Within PET-MAD-S 1.6 (machine-learned potential), monoclinic Ta₂Cl (C2/m) (remark: without LO-TO splitting) is found to have a highest optical phonon frequency at Γ of 244 1/cm. trigonal NiAgCu₂ (P3̄m1) was studied in DFT-PBEsol, where its mean density of states in a window of roughly ±0.2 eV centred on E_F equals 0.531 states/eV per atom, its Fermi-surface average of v_F equals 5.387 10⁵ m/s, its spin polarization around the Fermi energy equals -15.12 %, its Voigt–Reuss–Hill shear modulus equals 55.64 GPa, its polycrystalline Young's modulus (Hill) equals 149.6 GPa and its elastic stiffness c11 equals 252.2 GPa. Within PBE+U, monoclinic MnCo₂TiF₁₀ (P2₁/c) is found to have a net magnetic moment μ of 0.07 μB/atom. tetragonal CdAs₂ (I4₁22) (under biaxial strain of +2% in the (001) plane) was studied in DFT-PBEsol (remark: without LO-TO splitting), where its highest optical phonon frequency at Γ equals 251 1/cm. Within DFT (LDA), rhombohedral CoFe (R3̄m) (remark: doubtful: it includes the strain energy of another functional's geometry) is found to have a total energy with respect to the P21/m structure of 23.50 meV per atom. Within DFT-PBE, In2PAs (P-4m2) (at 1 GPa) is found to have a min. optical phonon freq. at Γ (imag. as negative) of 57.22 1/cm. monoclinic Sr₄LaMn₅O₁₅ (C2/m) was studied in DFT-r2SCAN, where its theoretical k-mesh bandgap (can be wider than the actual bandgap, values under 0.1 eV given as 0) equals 0.00 eV. tetragonal WNi (P4/mmm) was studied in DFT-PBEsol, where its mean density of states in a window of roughly ±0.2 eV centred on E_F equals 0.907 states/eV per atom and its Fermi-surface average of v_F equals 4.220 10⁵ m/s. B1 CdS was studied in TPSS (remark: without LO-TO splitting), where its highest optical phonon frequency at Γ equals 139 1/cm. Experimentally, CdS (F-43m) has a highest zone-centre phonon of 246 cm⁻¹ (film, 4.1 nm, 100 K, in situ resonant Raman). Within PBE+U, orthorhombic EuHfSSe₂ (Pnma) is found to have a net magnetic moment μ of 1.40 μB/atom. Within DFT-PBEsol, tetragonal MnFePt₆ (I4/mmm) is found to have a formation enthalpy of -0.25 eV atom⁻¹. monoclinic CuZr₂ (C2/m) (under biaxial strain of -3.6% in the (010) plane) was studied in EAM (force field) (remark: doubtful: it relaxed to a cell whose proportions differ from the given one's by over 8%), where its strain-induced change in total energy equals 15.48 meV per atom and its average of the two in-plane principal stresses (tension taken as positive) equals -2.940 GPa.